{"formula": "hcp Ru", "sg": "P63/mmc", "case": "-0.8% biaxial strain in the (10-10) plane", "xc": "PW91", "remark": "without LO-TO splitting", "top zone-centre optical mode [cm⁻¹]": 269}
{"formula": "In4SbAs2P", "sg": "P-42m", "case": "-1% biaxial strain in the (110) plane", "xc": "DFT-PBEsol", "cell length a [angstrom]": 6.149, "unit-cell edge length c [angstrom]": 6.070, "density [g cm⁻³]": 5.514, "average nearest-neighbor distance [angstrom]": 2.612, "shortest bond length from As to its first coordination sphere [angstrom]": 2.636, "distance from arsenic to the furthest atom in its first coordination sphere [angstrom]": 2.646}
{"formula": "Cu5NiTi4", "sg": "P4/mmm, no. 123", "case": "on the lattice of Ti4Co5Ni", "xc": "DFT-PBE", "average nearest-neighbor distance [angstrom]": 2.534, "average Cu-site bond length (first coordination sphere) [angstrom]": 2.694}
{"formula": "O5SnW", "sg": "Pm, no. 6", "xc": "PET-MAD-S 1.6 (machine-learned potential)", "mean atomic volume [Å^3/atom]": 13.5}
{"formula": "ClOV", "sg": "Pmmn, no. 59", "case": "+2.25% biaxial strain in the (001) plane", "xc": "rVV10", "magnetic moment per atom [μB per atom]": 0.67}
{"formula": "antifluorite Li2Te", "case": "at 0.5 GPa", "xc": "GW (G₀W₀@PBE)", "theoretical E_gap [eV]": 3.75}
{"formula": "Eu2Rh5Si4", "sg": "Fmmm, no. 69", "xc": "PBE+U", "E_form [eV/atom]": -0.86}
{"formula": "BiSbSeTe2", "sg": "R3m, no. 160", "xc": "PBE+D3(BJ)", "mean atomic volume [Å^3/atom]": 30.7}
{"formula": "Bi8Te9", "sg": "R-3m", "case": "+0.75% uniaxial strain along [11-20]", "xc": "PET-MAD-S 1.6+D3(BJ) (machine-learned potential)", "mean atomic volume [Å^3/atom]": 34.9, "lab value": "unstrained Bi8Te9 (R-3m): volume = 34.02 Å³/atom (diffraction)"}
{"formula": "HfZrO4", "sg": "P21/c", "xc": "DFT-PBE", "reciprocal of the direction-averaged inverse hole effective mass [m0]": 1.883}
{"formula": "AlGaInSb3", "sg": "P3m1, no. 156", "xc": "MACE-MPA-0 (machine-learned potential)", "mean atomic volume [Å^3/atom]": 31.9}
{"formula": "AsMgO6V", "sg": "Cm, no. 8", "xc": "DFT (r2SCAN)", "remark": "doubtful", "average electron effective mass [m0]": 2.96}